Calculations on tetragonal platinous sulfide (PtS) (P4_2/mmc, no. 131) with DFT (PBEsol) yield a wavenumber of the lowest-lying optical phonon at the Brillouin zone centre (negative if imaginary) of 107.6 cm^-1.

Calculations on FeSi-type RuSi (P213) with DFT (PBEsol) yield a wavenumber of the lowest-lying optical phonon at the Brillouin zone centre (negative if imaginary) of 160.7 cm^-1.

With MACE-MPA-0+D3(BJ) (machine-learned potential), we obtain for tetragonal ordered In0.75Ga0.25P (P-4m2, no. 115) (biaxially strained by +1.6% in the (001) plane) a wavenumber of the lowest-lying optical phonon at the Brillouin zone centre (negative if imaginary) of 63.81 cm^-1.

With revPBE, we obtain for Li4Cl3Br (Cmmm) (-2% uniaxial strain along [100]) a wavenumber of the lowest-lying optical phonon at the Brillouin zone centre (negative if imaginary) of 47.31 cm^-1.

Calculations on hexagonal Al2NP (P-6m2, no. 187) with PBE+D3(BJ) (remark: doubtful: it relaxed to a cell whose proportions differ from the given one's by over 8%) yield a wavenumber of the lowest-lying optical phonon at the Brillouin zone centre (negative if imaginary) of -279.5 cm^-1.

With DFT (PBE), we obtain for tetragonal BST 50/50 (BaSrTi2O6) (P4/mmm, no. 123) a wavenumber of the lowest-lying optical phonon at the Brillouin zone centre (negative if imaginary) of -195.0 cm^-1.

Calculations on 4H-carborundum (biaxially strained by -1.5% in the (0001) plane) with DFT (PBEsol) yield a wavenumber of the lowest-lying optical phonon at the Brillouin zone centre (negative if imaginary) of 188.1 cm^-1 and an average ε_∞ of 7.159. As measured, unstrained SiC (4-layer polytype, P63mc) has an electronic permittivity of 6.56 (in the basal plane, long-wavelength limit of Cauchy fit to measured indices).

Calculations on tetragonal intermetallic HfTa (P4/mmm, no. 123) with MACE-MPA-0 (machine-learned potential) yield a wavenumber of the lowest-lying optical phonon at the Brillouin zone centre (negative if imaginary) of 67.45 cm^-1.

Calculations on hexagonal AlBNSb (P-6m2, no. 187) (at the lattice parameters of AlBNAs) with r²SCAN+D3(BJ)+SOC yield a wavenumber of the lowest-lying optical phonon at the Brillouin zone centre (negative if imaginary) of -367.6 cm^-1.

Calculations on tetragonal BaSrRu2O6 (barium strontium ruthenium oxide) (P4/mmm, no. 123) with SevenNet-l3i5 (machine-learned potential) yield a wavenumber of the lowest-lying optical phonon at the Brillouin zone centre (negative if imaginary) of 75.06 cm^-1.

With DFT (PBEsol), we obtain for monoclinic K2LaScTe4 (potassium lanthanum scandium telluride) (C2/m, no. 12) a wavenumber of the lowest-lying optical phonon at the Brillouin zone centre (negative if imaginary) of 59.44 cm^-1.

With SevenNet-0 (machine-learned potential), we obtain for LaTiSc2O6 (P-3m1) a wavenumber of the lowest-lying optical phonon at the Brillouin zone centre (negative if imaginary) of -135.1 cm^-1.